When PbCd2Se3 (Imm2) is calculated with SevenNet-l3i5 (machine-learned potential), the lowest Γ-point phonon frequency excluding acoustic modes (imaginary reported as negative) is 23.34 1/cm.

We ran DFT (PBE) on a sheet of ZrTiSe4 (+1.6% biaxial strain in its plane) and found that its E(ε) − E(0) is 4.199 meV per atom and its mean normal membrane stress (tension positive) is 1.076 N/m.

When hexagonal rubidium antimonide is calculated with DFT (r2SCAN), the crystallographic density Dx is 3.176 g/cc, the mean NN distance is 3.713 Å, the a is 6.370 Å, the lattice constant c is 11.25 Å and the d_avg (Rb site to first-shell neighbours) is 4.037 Å. In experiments on it, a = 6.28, c = 11.18 Å (powder, X-ray diffraction). In experiments on Rb3Sb (cubic), the density is 3.64 g/cm³ (X-ray density).

When δ1-molybdenum mononitride is calculated with DFT (LDA) (remark: doubtful: it includes the strain energy of another functional's geometry), the formation energy is -0.76 eV per atom. Experimentally, MoN (phase not stated) has a formation enthalpy of -70 kJ/mol, or -0.363 eV/atom.

We ran DFT (PBEsol) on gadolinium niobate (I4₁/amd, no. 141) and found that its formation energy is -3.15 eV per atom.

We ran DFT (LDA) on PdNiTe₂Se₂ (P2/m, no. 10) and found that its atomic volume is 20.1 Å3/atom.

We ran DFT (PBE) on PtPdGe₂ (Pmn2₁, no. 31) (P = 7.5 GPa) and found that its a is 3.620 Å, its b-axis length is 5.730 Å, its lattice constant c is 6.133 Å, its crystallographic density Dx is 11.66 g/cc, its mean NN distance is 2.491 Å and its shortest Pd nearest-neighbour distance is 2.487 Å.

When Cs₂CdPbBr₆ (P4/mmm, no. 123) ((100)-plane biaxial strain: -1.5%) is calculated with GLLB-SC, the calculated smallest direct gap is 2.709 eV.

When Ni₄GeSi₃ (Pm, no. 6) ((001)-plane biaxial strain: -2.4%) is calculated with DFT (PBEsol), the first-shell Ni bond distance (max.) is 2.776 Å and the strain perpendicular to the (001) plane is 2.787 %.

When Cd₄Hg₂SeS₅ (P3m1, no. 156) ((112̄0)-plane biaxial strain: +4.5%, cell clamped out of plane) is calculated with DFT (PBEsol), the E(ε) − E(0) is 38.55 meV per atom and the mean in-plane stress (negative in compression) is 4.871 GPa.

We ran DFT (PBE) on AgBiO₂ (R3̄m, no. 166) (remark: without LO-TO splitting) and found that its highest-frequency Γ mode without LO–TO splitting is 523 1/cm.

We ran DFT (PBEsol) on cubic strontium titanate and found that its calculated E_gap is 1.88 eV. Experimentally, it has a band gap of 3.25 eV (perovskite, indirect).